DFT results

- Cu2TlAlS4 (copper thallium aluminum sulfide) (No. 121): r2SCAN (remark: doubtful: two programs disagree under PBEsol) κL (⊥ c, 300 K) 6.066 W/m-K
- AgLi2LaP2 (silver lithium lanthanum phosphide) (No. 164), -1.5% axial strain in the [0001] direction: PET-MAD-S 1.6 (machine-learned potential) energy relative to the unstrained structure 1.320 meV atom⁻¹, uniaxial stress (tension positive) -1.600 GPa
- intermetallic W5Ru (No. 65): PBEsol lowest zone-center optical phonon frequency (negative if imaginary) 111.7 cm-1, λ 1.042, electronic mean free path at T = 300 K 3.246 nm
- YLuO2H2 (No. 115): MS1 formation energy -2.4 eV per atom
- InB2N2P (No. 119): WC (remark: doubtful: the gap is so narrow that the bands may be crossed or inverted) theoretical band gap Eg 0.0 eV
- intermetallic PtIrAl2 (No. 119): r2SCAN+rVV10 density of states within about 0.2 eV of the Fermi energy 0.415 states/eV per atom, ⟨vF⟩ 5.503 10⁵ m/s, unscreened plasma energy averaged over polarisation directions 5.436 eV, basal-plane Drude plasma energy ħω_p 5.668 eV, unscreened plasma frequency along c 4.938 eV, product of resistivity and electron mean free path, averaged over directions 11.17 10⁻¹⁶ Ω m²
- SrBeSbH (No. 156), -3% axial strain in the [0001] direction: PBEsol theoretical minimum vertical band gap 1.901 eV
- MgAgSb (magnesium silver antimonide) (No. 186): PET-OMAD-S (machine-learned potential) G_Hill 7.16 GPa, Young's modulus (Voigt–Reuss–Hill average) 20.71 GPa, stiffness matrix element C11 87.12 GPa, stiffness matrix element C12 85.84 GPa, stiffness matrix element C13 37.22 GPa, stiffness matrix element C33 96.90 GPa; vs experiment: MgAgSb (I-4c2): Young's modulus 55 GPa (polycrystal, nanostructure, indentation)
- intermetallic NiAu2AgIn (No. 156): r2SCAN+rVV10 density of states within about 0.2 eV of the Fermi energy 0.469 states/eV per atom
- W2Mo2Ge3Si5 (No. 99): PBEsol density of states within about 0.4 eV of the Fermi energy 0.172 states/eV per atom, G_Hill 177.7 GPa, Young's modulus (Voigt–Reuss–Hill average) 415.7 GPa, stiffness matrix element C11 456.7 GPa, stiffness matrix element C12 60.34 GPa, stiffness matrix element C13 98.00 GPa
- Sc2AgZn (Cmcm): r2SCAN atomic volume 19 A^3/atom
- MgZrIrIn (F-43m), +3% uniaxial strain along [110]: PBEsol (remark: without LO-TO splitting) highest optical phonon frequency at Γ 300 cm-1
- Li2SiF6 (No. 162), using the Li2TiF6 cell parameters: PBEsol mean high-frequency relative permittivity 2.021, mean long-wavelength refractive index 1.422, birefringence n∥ − n⊥ relative to the optic axis 0.006
- Ge3S2Se2Te2 (P3m1), on the lattice of Hf3S2Se2Te2: vdW-DF3-opt1 density of states within about 0.2 eV of the Fermi energy 0.540 states/eV per atom
- Ba2ZnSeO6 (No. 225), (001) plane strained biaxially by +2.4%, remaining dimensions unchanged: HSE06 theoretical band gap Eg 1.1 eV
- KTaO3 (potassium tantalum oxide) (No. 221), initial structure: P4mm: RPA@r2SCAN energy relative to the Pm-3m phase -0.29 meV atom⁻¹
- YAlO3 perovskite, -0.8% biaxial strain parallel to (001): r2SCAN unit cell dimension a 5.283 Å, lattice parameter b 7.319 Å, c-axis lattice parameter 5.210 Å, density 5.404 g cm⁻³, ⟨dNN⟩ 1.966 Å, shortest bond length from Y to its first coordination sphere 2.253 Å; vs experiment: YAlO3 (Pnma): a = 5.32 Å (powder XRD, on the paper's own axes); unstrained YAlO3 (perovskite, Pnma): density 5.35 g/cm³ (from unit-cell volume)
- AlIn3N4 (P-43m): N12 (remark: doubtful) mean long-wavelength refractive index 2.876
- intermetallic Co4Ti3Fe (No. 229), using the Co4Mn3Fe cell parameters: PBEsol+DMFT largest long-lived d-shell local moment in the paramagnetic state 2.081 μ_B, largest instantaneous d-shell magnetic moment 2.446 μ_B
- GaBAsSb (No. 25): PBEsol shear sound speed (polycrystalline) 2.998 km s⁻¹, elastic-constant Debye temperature TD 363.3 K
- LaInS2 (R3m): PET-OMAD-S (machine-learned potential) G_Hill 11.08 GPa, Young's modulus (Voigt–Reuss–Hill average) 30.49 GPa, stiffness matrix element C11 61.75 GPa, stiffness matrix element C12 43.45 GPa, stiffness matrix element C13 30.50 GPa, stiffness matrix element C33 46.33 GPa
- KRbMg3GeP4 (No. 3): HSE06 (remark: without LO-TO splitting) highest optical phonon frequency at Γ 380 cm-1
- rock-salt NaBr (No. 225): HSE06@PBE theoretical band gap Eg 5.3 eV; vs experiment: optical gap 6.7 eV (lowest absorption peak)
- Zr2V2C3Si (Imm2): r2SCAN+SOC density of states within about 0.2 eV of the Fermi energy 0.433 states/eV per atom